| crystal | symmetry | experiment | functional | volume [Å³/atom] |
|---|---|---|---|---|
| Sr2CaP2 | Cmc21 | - | DFT (r2SCAN) | 30.1 |
| thallium chloride | Pm-3m | volume = 29.68 Å³/atom (diffraction) | DFT (r2SCAN) | 28.3 |
| gallium oxide | P21 | Ga2O3 (C2/m): volume = 10.44 Å³/atom (273 K, diffraction) | DFT (r2SCAN) | 10.3 |
| BaCu9P2 | I4/mmm | - | DFT (r2SCAN) | 14.8 |
| ReGaGe | I4mm | - | DFT (r2SCAN) | 14.4 |
| Hg3Nb2O2F8 | Cm | - | r2SCAN+rVV10 | 16.9 |
| Y3Ge4 | Cmcm | - | DFT (r2SCAN) | 22.2 |
| PbNb2CCl2 | P-3m1 | - | DFT-PBEsol | 19.5 |
| Lu2Au3 | I4/mmm | - | DFT (r2SCAN) | 20.5 |
| potassium tritelluride | Immm | K2Te3 (Pnma): volume = 37.70 Å³/atom (diffraction) | DFT (r2SCAN) | 37.1 |
| Pd5AgSe | P4/mmm | - | r2SCAN+rVV10 | 16.0 |
| Tc2BH | R-3m | - | DFT (r2SCAN) | 9.1 |
| Na2LuScO4 | R-3m | - | DFT (r2SCAN) | 12.3 |
| Ca3MgPd2Cd4 | P4/mbm | - | DFT (r2SCAN) | 23.0 |
| TlSnClF2 | Amm2 | - | rev-vdW-DF2 | 25.4 |
| Pb2YTaO6 | Fm-3m | - | DFT (r2SCAN) | 14.7 |
| sodium azide | C2/m | - | DFT (r2SCAN) | 14.0 |
| HfTiSi2 | Amm2 | - | DFT (LDA) | 15.3 |
| LuY2IrI3 | P21/m | - | r2SCAN+rVV10 | 31.4 |
| calcium orthostannate | Pbam | volume = 13.02 Å³/atom (diffraction) | hybrid DFT (HSE06) | 13.0 |
| K3LiBe2F8 | P-3m1 | - | DFT (r2SCAN) | 12.8 |
| Ta2VO6 | P42/mnm | volume = 11.05 Å³/atom (diffraction) | DFT (r2SCAN) | 11.5 |
| SrMg2RuH8 | P-3m1 | - | DFT (r2SCAN) | 10.2 |
| KSbO2 | C2/c | - | DFT (r2SCAN) | 18.8 |